In3GaBN5 (#160) by PET-OMat-S (machine-learned potential) -> volume 13.2 Å3/atom
Zr3NbIn2C2 (P3m1) by MACE-MPA-0 (machine-learned potential) -> E_f -0.67 eV atom⁻¹
NbRu4Mo (#12) by PBEsol -> N(E) within ~0.2 eV of EF 1.196 states/eV per atom, GH 78.45 GPa, aggregate Young's modulus Y (VRH) 215.4 GPa, Poisson's ratio νH in the Hill approximation 0.373, longitudinal wave velocity of the polycrystalline aggregate 5.855 km/s, polycrystalline transverse sound velocity 2.639 km/s
SrPtTeO6 (#149) by HSE06 -> conduction-band effective mass 2.49 m_0
NbCoNiCu (#47) by LDA -> N(E) within ~0.2 eV of EF 1.226 states/eV per atom, Fermi-surface average of vF 2.199 10⁵ m/s
Ti4GeSe10 (#164) by rev-vdW-DF2 -> volume 21.7 Å3/atom
TaAsS (#71) by HSE06 -> N(E) within ~0.2 eV of EF 0.320 states/eV per atom
TiZnCd2 (#123) by SevenNet-l3i5 (machine-learned potential) -> bulk modulus 77 GPa
C8H10N2O6 (#1), pressurized to 4.5 GPa by HSE06+D3 -> distance from C to its farthest first-shell neighbor 1.316 Å, volume change -16.74 %
Li2TeCl6 (#162), +4.5% strain along [1-100], no Poisson relaxation by SevenNet-l3i5+D3(BJ) (machine-learned potential) -> ΔE vs. the undeformed cell 6.022 meV/atom, uniaxial stress (tension positive) 1.731 GPa
TaVSi6C8 (Pm), +3% uniaxial strain along [100], other dimensions held by PBEsol -> N(E) within ~0.4 eV of EF 0.243 states/eV per atom, spin polarisation in the vicinity of the Fermi level 2.41 %, maximum local spin moment 0.458 μB, ΔE vs. the undeformed cell 12.02 meV/atom, uniaxial stress (tension positive) 12.36 GPa
C18H10Br2N2O4 (#14), pressurized to 2 GPa by SCAN+rVV10 -> volume 9.8 Å3/atom; vs measured: C18H10Br2N2O4 (P21/c) at ambient pressure: volume 11.17 Å³/atom (298 K, diffraction)